{"formula": "WSeTe", "sg": "Pm", "xc": "HSE06@PBE", "theoretical largest Eg near the Fermi energy [eV]": 1.208, "theoretical E_gap (HOMO-LUMO) [eV]": 1.208}
{"formula": "rock salt BaO", "case": "(001) surface plane, slab thickness = 13.7 Å", "xc": "WC", "electron affinity χ [eV]": 0.5, "expt.": "BaO (Fm-3m): electron affinity 0.6 eV (approximate, oxide cathode, photoemission and absorption thresholds)"}
{"formula": "ScAlGaN3", "sg": "C2/c", "case": "(010) surface plane, slab thickness = 13.9 Å", "xc": "DFT (PBE)", "ionization potential (IP) [eV]": 4.1}
{"formula": "Cu", "sg": "Fm-3m", "case": "Ni_Cu, 1 of 27 replaced", "xc": "DFT (PBE)", "ΔE_sub [eV]": -0.1}
{"formula": "δ-Ni2Al3", "sg": "P-3m1", "xc": "DFT (PBE)", "enthalpy of formation [eV per atom]": -0.6, "expt.": "formation enthalpy -282.42 kJ/mol, or -0.58542 eV/atom (298 K)"}
{"formula": "ZrGeO4", "sg": "P4/nbm", "case": "neutral Zr_i, 24-site supercell", "xc": "DFT (PBEsol)", "theoretical largest Eg near the Fermi energy [eV]": 2.064, "theoretical E_gap (HOMO-LUMO) [eV]": 0.467}
{"formula": "WSSe", "case": "two-dimensional crystal", "xc": "DFT (PBE)", "electron affinity χ [eV]": 3.6}
{"formula": "IrGa3", "sg": "P42/mnm", "case": "(100) surface plane, slab thickness = 16.2 Å", "xc": "RPBE", "electronic DOS in a window of about ±0.2 eV centered on the Fermi energy [states/eV per atom]": 0.317}
{"formula": "Sn2GeSeTe2", "sg": "P3m1", "case": "(11-20) surface plane, slab thickness = 6.4 Å", "xc": "DFT (PBEsol)", "ionization potential (IP) [eV]": 4.5}
{"formula": "BN", "case": "Ge substituting for N in a sheet, 1 in 16", "xc": "DFT (PBEsol)", "ΔE_sub [eV]": 8.1}
{"formula": "rock salt ZnO", "sg": "Fm-3m", "xc": "HSE06@PBE", "theoretical largest Eg near the Fermi energy [eV]": 2.467, "theoretical E_gap (HOMO-LUMO) [eV]": 2.467, "expt.": "ZnO (wurtzite, P63mc): band gap 3.4 eV (300 K)"}
{"formula": "ZrPtSi2", "sg": "Pmma", "case": "neutral Zr-on-Pt antisite, 32-atom cell, from the pure elements", "xc": "PET-OMat-S (machine-learned potential)", "formation energy [eV]": 0.7}
{"formula": "ScZnInO4", "sg": "R3m", "case": "with +3% equibiaxial strain applied parallel to (0001)", "xc": "r²SCAN0", "theoretical largest Eg near the Fermi energy [eV]": 4.346, "theoretical E_gap (HOMO-LUMO) [eV]": 4.346}
{"formula": "SiO2", "sg": "Cc", "xc": "DFT (PBEsol)", "enthalpy of formation [eV per atom]": -2.9, "expt.": "formation enthalpy -907.4 kJ/mol (298.15 K, assessed thermochemical data)"}
{"formula": "ordered In0.8Al0.2P", "sg": "R3m", "case": "(11-20) surface plane, slab thickness = 4.1 Å", "xc": "DFT (PBEsol)", "ionization potential (IP) [eV]": 5.5}
{"formula": "alpha-PbO2-type GeO2", "sg": "Pbcn", "case": "(001) surface plane, slab thickness = 9.7 Å", "xc": "DFT (PBE)", "mean NN distance [Å]": 1.811, "distance between the top and bottom atomic planes of the slab [Å]": 9.286, "shortest interatomic distance d_min [Å]": 1.756}
{"formula": "Ti8V2C3N3", "sg": "P3m1", "xc": "PET-OMAD-S (machine-learned potential)", "Voigt–Reuss–Hill shear modulus [GPa]": 65.82, "Young's modulus (Voigt–Reuss–Hill average) [GPa]": 177.0, "C11 [GPa]": 324.8, "C12 [GPa]": 162.5, "C13 [GPa]": 102.1, "C33 [GPa]": 328.0}
{"formula": "ZrCuSi2", "sg": "P4/nmm", "case": "Hf_Zr, dopant: Hf, 25%", "xc": "LAK", "electronic DOS in a window of about ±0.4 eV centered on the Fermi energy [states/eV per atom]": 0.343}
{"formula": "CdTe", "sg": "C2", "case": "Bi_Cd (site 2 of 2), (10-10)-oriented, in-plane biaxial strain of -1.5%, 1 of 12 sites doped", "xc": "rVV10", "remark": "doubtful: it includes the strain energy of another functional's geometry", "ΔE_sub [eV]": 1.1}
{"formula": "Ag2AlGaSe4", "sg": "I-4", "xc": "DFT (PBEsol)", "hole effective mass (harmonic mean over directions) [m_0]": 0.214, "Voigt–Reuss–Hill shear modulus [GPa]": 18.33, "Young's modulus (Voigt–Reuss–Hill average) [GPa]": 50.02, "ω_max(Γ) of the simulation cell [cm^-1]": 341.6, "mixing enthalpy with respect to I-42d AgGaSe2 and I-42d AgAlSe2 [meV/atom]": 1.470, "Poisson's ratio from the Hill-averaged bulk and shear moduli": 0.364}
{"formula": "Li2PtH4", "sg": "I4/mmm", "case": "neutral V_H, 28-site supercell", "xc": "HSEsol", "theoretical largest Eg near the Fermi energy [eV]": 1.240, "theoretical E_gap (HOMO-LUMO) [eV]": 0.929, "cell spin magnetic moment [μB]": 1, "maximum local spin moment [μB]": 0.339}
{"formula": "Zr2TiN3", "sg": "P2/m", "case": "neutral V_Zr (site 3 of 3), 24-site supercell", "xc": "DFT (r2SCAN)", "electronic DOS in a window of about ±0.4 eV centered on the Fermi energy [states/eV per atom]": 0.333}
{"formula": "ordered Hf0.25Ti0.75N", "sg": "P4/mmm", "case": "neutral V_N (next to 1 Hf and 5 Ti), 32-site supercell", "xc": "DFT (PBEsol)", "average outward relaxation of the first-neighbor shell around the defect [Å]": 0.069, "greatest distance moved by any host atom [Å]": 0.079}
{"formula": "MgHg3Ge2Se8", "sg": "C2", "xc": "optB88-vdW", "mean atomic volume [Å³ per atom]": 28}